Calculated properties

With PBEsol, we obtain for Ti$_{2}$N$_{2}$O (Cmc2$_{1}$, orthorhombic) (remark: without LO-TO splitting) a highest zone-center phonon of 870 cm⁻¹. Calculations on the (100) surface of MgTaNbO6 (P-421m) (9.5 Å film) with SCAN (remark: doubtful: it includes the strain energy of another functional's geometry) yield a surface energy of 1.18 J/m². With PBE+D3(BJ), we obtain for NbMo3S7Se (P3m1) a lattice constant a of 3.201 Å and a lattice constant c of 24.15 Å. Calculations on oxygen substituting for carbon (OC) (next to 6 Nb) in ZrNb$_{3}$C$_{4}$ (R$\bar{3}$m, rhombohedral) (1-in-16 replacement) with PBEsol yield a substitution energy of -2.98 eV. With PBE, we obtain for B2 KCl (Pm-3m) a lattice constant a of 3.835 Å, a density of 2.194 g/cm³, a mean distance to the nearest neighbour of 3.321 Å and a shortest distance between two atoms of 3.321 Å. When KCl (sylvite, Fm-3m) is measured, the density is 1.99 g/cm³ (specific gravity). With HSE06, we obtain for ordered Si$_{0.5}$Ge$_{0.5}$ (Pmma, orthorhombic) a calculated band gap of 0.90 eV. As measured, Si0.5Ge0.5 (alloy, amorphous) has an optical gap of 1.45 eV (film, hydrogenated a-Si,Ge:H, about 50 at.% Ge, glow discharge, Tauc plot). With PBEsol, we obtain for a neutral phosphorus vacancy (VP) in SrSnP (P4/nmm, tetragonal) (simulation box of 24 atoms) a density of states within about 0.4 eV of the Fermi level of 0.256 states/eV per atom. Calculations on a (11$\bar{2}$0)-oriented surface of ordered In$_{0.5}$Al$_{0.5}$N (P3m1, trigonal) (thickness t = 10.0 Å) with PBE+D3 yield a calculated band gap of 0.98 eV. In the lab, In0.5Al0.5N (alloy, wurtzite, P63mc) shows an optical gap of 2.56 eV (film, sputtered on sapphire, degenerate n-type 10^20-10^21 cm-3, Burstein-Moss shifted). Calculations on Ga$_{7}$P$_{4}$Sb$_{3}$ (R3, rhombohedral) with PBE yield a formation energy of -0.27 eV per atom. With PET-OMat-S+D3(BJ) (machine-learned potential), we obtain for Hf$_{2}$ZrS$_{4}$Se$_{2}$ (Cm, monoclinic) a bulk modulus of 38 GPa. Calculations on neutral antisite cadmium on the magnesium sublattice (CdMg) (site 2 of 3) in Mg$_{6}$CdZnO$_{8}$ (P4/mmm, tetragonal) (simulation box of 32 atoms) with PBE yield a mean outward shift of the defect site's first shell of neighbours of 0.119 Å and a largest shift of a host atom of 0.143 Å. Calculations on the (11-20) surface of In3AlN4 (P3m1) (3.4 Å film) with HSE06@PBE yield a calculated band gap of 2.30 eV. Calculations on a (100)-oriented surface of AlWMo (I4mm, tetragonal) (thickness t = 4.8 Å) with optB88-vdW (remark: doubtful: it includes the strain energy of another functional's geometry) yield a surface energy of 3.04 J/m². With HSE06@PBE, we obtain for a (100)-oriented surface of t-hafnium oxide (thickness t = 3.6 Å) an electron affinity of 1.69 eV. As measured, HfO2 (phase not stated) has an electron affinity of 2.7 eV. With PBEsol, we obtain for strontium titanate (Amm2, orthorhombic) a lattice constant a of 3.893 Å, a lattice constant b of 5.514 Å and a lattice constant c of 5.518 Å. With PBE, we obtain for a neutral In vacancy in In4PN3 (P-43m) (32-atom cell) a net spin moment of the cell of 2.927 μB and a largest spin moment on one atom of 0.499 μB. With PBEsol+D3(BJ), we obtain for a (10$\bar{1}$0)-oriented surface of layered hexagonal aluminum nitride (P6$_{3}$/mmc, hexagonal) (thickness t = 17.2 Å) an ionization energy of 4.60 eV. As measured, AlN (P63mc) has an ionisation energy of 9.5 eV (air-exposed epitaxial film, unchanged after sputter and anneal, synchrotron ARUPS). Calculations on a (100)-oriented surface of TiVO$_{4}$ (I$\bar{4}$m2, tetragonal) (thickness t = 7.5 Å) with PBEsol yield a density of states within about 0.2 eV of the Fermi level of 0.400 states/eV per atom, a spin polarisation near the Fermi level of 66.57 % and a largest spin moment on one atom of 0.975 μB. Calculations on La$_{2}$Rh$_{2}$Cd (P4/mbm, tetragonal) with PBEsol yield a calculated band gap of 0.00 eV. Calculations on an isolated sheet of CdI2-type tin diselenide (layer count 2) with LDA yield a calculated band gap of 0.51 eV. When bulk SnSe2 (CdI2 type (C6), P-3m1) is measured, the band gap is 1.0 eV (indirect). Calculations on bismuth substituting for silicon (BiSi) (site 2 of 2) in SnGeSiN$_{4}$ (Pm, monoclinic) (1-in-4 replacement) with PBEsol (remark: doubtful) yield a net spin moment of the cell of 0.500 μB and a largest spin moment on one atom of 0.093 μB. With rev-vdW-DF2, we obtain for an isolated sheet of stannous sulfate (Pnma, orthorhombic) (layer count 2) a mean distance to the nearest neighbour of 1.611 Å, a height between the outermost atoms of 9.581 Å and a mean spacing of the layers of 4.301 Å. With r²SCAN, we obtain for a (110)-oriented surface of neodymium hexaboride (Pm$\bar{3}$m, cubic) (thickness t = 8.7 Å) a work function of 5.11 eV. In experiments on it, the work function is 3.16 eV (single crystal, (110) face, 295 K, photoemission). Calculations on silicon substituting for aluminum (SiAl) (site 2 of 2) in InAl$_{2}$As$_{3}$ (P3m1, trigonal) (1-in-8 replacement) with HSE06 (remark: doubtful) yield a net spin moment of the cell of 0.000 μB and a largest spin moment on one atom of 0.000 μB.